With HSE06@PBE, we obtain for ordered InSe0.5S0.5 (#160) (+2.25% shear strain between [1-100] and [0001]) a theoretical band gap of 0.93 eV. With DFT (PBE), we obtain for NiCoO2 (R-3m) a theoretical band gap of 0.00 eV. Calculations on AlNbO4 (Cmmm) (+2% biaxial strain in the (001) plane) with GW (G0W0 from PBEsol) yield a theoretical band gap of 2.91 eV. Calculations on zirconium titanium niobium nitride (ZrTi2Nb2N5) (#160) with LAK yield a theoretical band gap of 0.00 eV. With r2SCAN meta-GGA, we obtain for wurtzite gallium(III) nitride (+2.4% biaxial strain in the (0001) plane) a theoretical band gap of 1.99 eV. Experimentally, unstrained GaN (wurtzite, P63mc) has a band gap of 3.5 eV. With rVV10, we obtain for Sn4SSe4Te3 (Pm) (on the lattice of Mo4SSe4Te3) a theoretical band gap of 0.00 eV. With HSE06 hybrid DFT, we obtain for tetragonal Ruddlesden-Popper Hf2Sr3O7 a theoretical band gap of 5.23 eV. Calculations on indium aluminum antimonide (In6AlSb7) (#146) (-2.4% biaxial strain in the (0001) plane) with DFT (PBE) yield a theoretical band gap of 0.00 eV. With PBE0, we obtain for zinc-blende gallium(III) phosphide (#216) (on the lattice of AlP) a theoretical band gap of 3.01 eV. Measurements on unstrained GaP (zincblende, F-43m) find a band gap of 2.3 eV (300 K). With DFT (PBE), we obtain for rutile GeO2 (P42/mnm) (at 15 GPa) a theoretical band gap of 1.97 eV. Measurements on GeO2 (rutile, P42/mnm) at ambient pressure find a band gap of 4.68 eV (10 K, optical absorption). With PBE0, we obtain for indium aluminum antimonide (In2AlSb3) (#21) a theoretical band gap of 1.47 eV. Calculations on AgInCr4Se8 (F-43m) (-2.25% biaxial strain in the (111) plane, other dimensions held) with DFT (PBEsol) yield a theoretical band gap of 0.00 eV. Calculations on barium calcium tin oxide (Ba2CaSn3O9) (#164) with HSE06 hybrid DFT yield a theoretical band gap of 2.83 eV. Calculations on lithium tin tungsten oxide (Li2SnWO6) (#146) with HSE06@PBE yield a theoretical band gap of 4.54 eV. With r2SCAN meta-GGA, we obtain for tungsten molybdenum carbide (W5Mo2C7) (#8) (+3.6% uniaxial strain along [001]) a theoretical band gap of 0.00 eV. With HSE06@PBE, we obtain for ordered GaP0.5As0.5 (#31) (+2% biaxial strain in the (001) plane) a theoretical band gap of 1.66 eV. As measured, unstrained GaP0.5As0.5 (alloy, F-43m) has a band gap of 2.0 eV (300 K). With HSE06@PBE, we obtain for HfGeSi4N8 (#160) a theoretical band gap of 2.90 eV. With DFT (PBE), we obtain for 3R-tungsten disulphide (#160) (at 1 GPa) a theoretical band gap of 0.82 eV. In experiments on WS2 (3R, R3m) at ambient pressure, the optical gap is 2.07 eV. Calculations on BaBrI (F-43m) with rVV10 yield a theoretical band gap of 3.72 eV. Measurements on BaBrI (Pnma) find an optical gap of 5.35 eV (exciton peak in VUV luminescence excitation spectrum). Calculations on potassium magnesium phosphide (KMgP) (#129) with HSE06 hybrid DFT yield a theoretical band gap of 2.64 eV. Calculations on ordered Si0.5Ge0.5 (#156) with r2SCAN meta-GGA yield a theoretical band gap of 0.67 eV. When Si0.5Ge0.5 (alloy, amorphous) is measured, the optical gap is 1.45 eV (film, hydrogenated a-Si,Ge:H, about 50 at.% Ge, glow discharge, Tauc plot). Calculations on ordered P2Se0.5S2.5 (#8) (at 2 GPa) with PBE+D3(BJ) yield a theoretical band gap of 0.00 eV. With PBE0@PBE, we obtain for tin hafnium oxide (SnHfO4) (#65) a theoretical band gap of 4.66 eV. Calculations on titanium niobium oxide (TiNbO4) (#119) (+1.2% biaxial strain in the (001) plane) with vdW-DF yield a theoretical band gap of 0.00 eV. With DFT (PBE), we obtain for iron ruthenium zinc germanide (FeRu3Zn2Ge2) (#107) a theoretical band gap of 0.00 eV. Calculations on ordered TlCl0.75Br0.25 (#47) with HSE06@PBE yield a theoretical band gap of 2.07 eV. With PW91, we obtain for an atomically thin sheet of molybdenum rhenium selenide (MoReSe4) (+0.75% biaxial strain in its plane) a theoretical band gap of 0.00 eV. With DFT (PBEsol), we obtain for VTiSi4 (F222) a theoretical band gap of 0.00 eV. With r2SCAN meta-GGA, we obtain for ordered Ta0.5Nb0.5N (#156) (at 10 GPa) a theoretical band gap of 0.00 eV. Calculations on cesium gallium oxide (CsGaO2) (#227) (at 10 GPa) with HSE06@PBE yield a theoretical band gap of 5.61 eV. Calculations on cubic RbCdF3 (Pm-3m) (+0.75% shear strain between [001] and [110]) with TPSS yield a theoretical band gap of 3.58 eV. Calculations on Pd2Si (P-62m) (-2.4% uniaxial strain along [1-100]) with r2SCAN meta-GGA yield a theoretical band gap of 0.00 eV. Measurements on unstrained Pd2Si (P-62m) find a band gap of 0 eV (a metal, no gap).